{"compound": "Ca2Zn3In intermetallic", "space_group": "No. 8", "method": "r²SCAN", "volume [Å³ per atom]": 22.3}
{"compound": "Sr2CsSbO5", "space_group": "No. 71", "method": "MACE-MPA-0 (machine-learned potential)", "volume [Å³ per atom]": 17.1}
{"compound": "manganese rhodium aluminum silicide Mn4Rh8Al3Si", "space_group": "No. 221", "method": "PBEsol", "volume [Å³ per atom]": 13.2}
{"compound": "TaNi3 intermetallic", "space_group": "No. 194", "lab value": "TaNi3 (Pmmn): volume = 12.22 Å³/atom (diffraction)", "method": "PBEsol", "volume [Å³ per atom]": 11.9}
{"compound": "Ti6Co2NiPd3 intermetallic", "space_group": "No. 65", "method": "r²SCAN", "volume [Å³ per atom]": 14.1}
{"compound": "ordered Hf0.5Zr0.5S2", "space_group": "No. 15", "method": "r2SCAN+D3(BJ)", "volume [Å³ per atom]": 22.4}
{"compound": "YMn2Ga4 intermetallic", "space_group": "No. 139", "method": "PBEsol", "volume [Å³ per atom]": 15.3}
{"compound": "NbRhAl2 intermetallic", "space_group": "No. 65", "method": "r²SCAN", "volume [Å³ per atom]": 14.9}